Simulation summary

1. B5PAsSb3 [R3m], -0.75% biaxial strain in the (10-10) plane: LAK theoretical bandgap 0.86 eV
2. RbPbTlBr$_{6}$ [No. 149]: DFT (LDA) (remark: doubtful: it includes the strain energy of another functional's geometry) formation energy -1.15 eV per atom
3. PoAlGaTe$_{4}$ [No. 82]: BLYP m$_{h}$* (harmonic average over directions) 1.044 mₑ
4. strontium aluminum niobate [No. 225], biaxially strained by -0.5% in the (110) plane: HSE06+BSE E$_{B}$ of the lowest-lying direct exciton 0.715 eV, refractive index n at 589 nm with electron-hole interaction 2.196
5. potassium tantalate [No. 221], uniaxial ε_[111] = +2%, ε$_{⊥}$ = 0: rev-vdW-DF2 elastic strain energy 5.515 meV per atom, uniaxial stress σ (positive in tension) 6.493 GPa
6. CaCo$_{2}$GeP [No. 107], in the unit cell of SrCo$_{2}$GeP: BLYP theoretical bandgap 0.00 eV
7. SiGe [No. 115], +2% strain applied along the [100] axis: HSE12s theoretical lowest direct bandgap 0.867 eV
8. Ga$_{4}$SiO$_{8}$ [No. 12]: DFT (r2SCAN) average volume per atom 10.5 Å³ per atom
9. alpha-rhombohedral boron, -0.75% strain applied along the [11$\bar{2}$0] axis: DFT (r2SCAN) length of lattice vector a 4.897 angstrom, cell parameter along the c axis 12.52 angstrom, D$_{calc}$ 2.497 g/cm^3, avg. NN distance r$_{NN}$ 1.718 angstrom, minimum distance from B to its nearest neighbors 1.666 angstrom, maximum first-shell bond length around boron 2.015 angstrom; vs experiment: unstrained B (α-rhombohedral, R-3m): a = 4.91, c = 12.57 Å; unstrained B (β, R-3m): density 2.3 g/cm³
10. InAl3Sb4 [P3m1], +3% biaxial strain in the (11-20) plane, other dimensions held: PET-OMat-S (machine-learned potential) softest optical mode frequency at q = 0 (negative if unstable) 34.54 1/cm
11. MgYPdRh [No. 216]: DFT (PBEsol) (remark: without LO-TO splitting) top zone-centre optical mode 254 1/cm
12. Nb4Ni [Fmmm], at 8 GPa: optB86b-vdW density of electronic states g(E) within roughly 0.2 eV on either side of the Fermi level 0.944 states/eV per atom
13. CsKPdH$_{2}$ [No. 107]: DFT (PBEsol) average volume per atom 23.1 Å³ per atom
14. Mg3BN3 [P63/mmc], +1.6% biaxial strain in the (10-10) plane, other dimensions held: hybrid DFT (HSE06) avg. NN distance r$_{NN}$ 1.753 angstrom, minimum distance from N to its nearest neighbors 1.341 angstrom, maximum first-shell bond length around nitrogen 2.069 angstrom
15. ScCo$_{3}$B [No. 221]: rSCAN average volume per atom 11.3 Å³ per atom
16. LiGaSeS [No. 24]: rev-vdW-DF2 average volume per atom 21.9 Å³ per atom
17. cuprite (cuprous oxide), biaxially strained by +3% in the (111) plane: PET-MAD-S 1.6 (machine-learned potential) average volume per atom 12.8 Å³ per atom; vs experiment: unstrained Cu2O (Pn-3m): volume 12.96 Å³/atom (diffraction)
18. YLuNbAsO$_{8}$ [No. 119]: DFT (PBEsol) average volume per atom 13.5 Å³ per atom
19. Sr$_{2}$Ir$_{2}$GaSn [No. 99]: hybrid DFT (HSE06) density of electronic states g(E) within roughly 0.2 eV on either side of the Fermi level 0.443 states/eV per atom
20. WC-type NbN [P-6m2], -1% uniaxial strain along [11-20]: DFT (r2SCAN) length of lattice vector a 2.953 angstrom, cell parameter along the c axis 2.880 angstrom, D$_{calc}$ 8.220 g/cm^3, avg. NN distance r$_{NN}$ 2.224 angstrom, minimum distance from Nb to its nearest neighbors 2.224 angstrom, maximum first-shell bond length around niobium 2.234 angstrom; vs experiment: unstrained NbN (WC type, P-6m2): a = 2.95, c = 2.772 Å (N-deficient, NbN0.80-NbN0.90); unstrained NbN (phase not stated): density 8.4 g/cm³ (298 K)
21. KCsLiVTe4 [I-4, #82]: SCAN+rVV10 average volume per atom 38.0 Å³ per atom
22. CdSeO4 [Pmn21]: PET-OMat-S (machine-learned potential) lattice thermal conductivity at 300 K, averaged over x, y and z 1.372 W m⁻¹ K⁻¹, direction-averaged lattice contribution to the thermal conductivity at 300 K with every element isotopically pure 1.377 W m⁻¹ K⁻¹
23. Ba$_{3}$PtAu$_{2}$Sb$_{3}$ [No. 155]: DFT (r2SCAN) (remark: without LO-TO splitting) top zone-centre optical mode 172 1/cm
24. CaVZnF$_{6}$ [No. 149], biaxially strained by +3.6% in the (0001) plane: hybrid DFT (HSE06) (remark: without LO-TO splitting) top zone-centre optical mode 427 1/cm
25. Mg$_{2}$Pb$_{3}$ [No. 166]: hybrid DFT (HSE06) density of electronic states g(E) within roughly 0.2 eV on either side of the Fermi level 0.429 states/eV per atom
26. PbZnSe2 [Cm]: HISS theoretical bandgap 1.30 eV
27. zirconium monogermanide [No. 63], biaxially strained by +1.5% in the (001) plane: DFT (LDA) density of electronic states g(E) within roughly 0.2 eV on either side of the Fermi level 0.326 states/eV per atom, Fermi-surface average of v$_{F}$ 4.430 10⁵ m/s, elastic strain energy 5.966 meV per atom, direction-averaged in-plane stress σ$_{ip}$ (positive for tension) 3.565 GPa
28. Ta$_{3}$W$_{2}$Cu [No. 123]: hybrid DFT (HSE06) (remark: without LO-TO splitting) top zone-centre optical mode 193 1/cm
29. Ca4N2ClI [R-3m]: DFT (LDA) formation energy -1.74 eV per atom
30. KAlS$_{2}$ [No. 5]: WC average volume per atom 29.9 Å³ per atom
31. LiRu$_{2}$B$_{2}$ [No. 127]: MACE-MPA-0 (machine-learned potential) G$_{H}$ 151.6 GPa, Young's modulus (Voigt–Reuss–Hill average) 387.1 GPa, second-order elastic constant C$_{11}$ 449.0 GPa, second-order elastic constant C$_{12}$ 189.0 GPa, second-order elastic constant C$_{13}$ 194.4 GPa, second-order elastic constant C$_{33}$ 560.0 GPa
32. WNi4Cu [F-43m]: DFT (r2SCAN) formation energy 0.10 eV per atom